Simulation summary

compound & space group & case & method & remark & result & measured \\
\hline
Al$_{3}$W$_{3}$Nb$_{2}$TaTi$_{3}$ & Imm2 & biaxially strained by +1% in the (001) plane & r2SCAN & - & softest optical mode frequency at q = 0 (negative if unstable) 80.09 cm⁻¹ & - \\
ordered Sc$_{3}$Al$_{0.5}$Ga$_{0.5}$N & Fm$\bar{3}$m & - & MS1 & - & volume per atom 17.2 Å³ per atom & - \\
CuSrLiF$_{6}$ & P312 & - & r2SCAN+D4 & - & volume per atom 13.0 Å³ per atom & - \\
AlCuMo & I4mm & - & r2SCAN & - & crystallographic density D$_{x}$ 7.449 g/cc; mean nearest-neighbour distance 2.619 Å; a 2.679 Å; unit-cell edge length c 11.59 Å; average Mo-site bond length (12 nearest neighbors) 2.736 Å & - \\
ZnCdGeSiAs4 & I-4 & - & LDA & - & density of electronic states g(E) within roughly 0.4 eV on either side of the Fermi level 0.147 states/eV per atom; ω$_{max}$(Γ) of the simulation cell 386.4 cm⁻¹; mixing enthalpy with respect to I$\bar{4}$2m Zn$_{2}$GeSiAs$_{4}$ and I$\bar{4}$2m Cd$_{2}$GeSiAs$_{4}$ 4.214 meV atom⁻¹ & - \\
Pb4Si3C & P3m1 & - & HSE12 & - & volume per atom 26.5 Å³ per atom & - \\
TaO & R-3m & - & TPSS & - & volume per atom 11.1 Å³ per atom & TaO (Fm-3m): volume 10.81 Å³/atom (diffraction) \\
ordered Mo$_{0.5}$W$_{1.5}$Ta & P4/mmm & - & OFR2 & doubtful: it includes the strain energy of another functional's geometry & E$_{f}$ -0.10 eV atom⁻¹ & - \\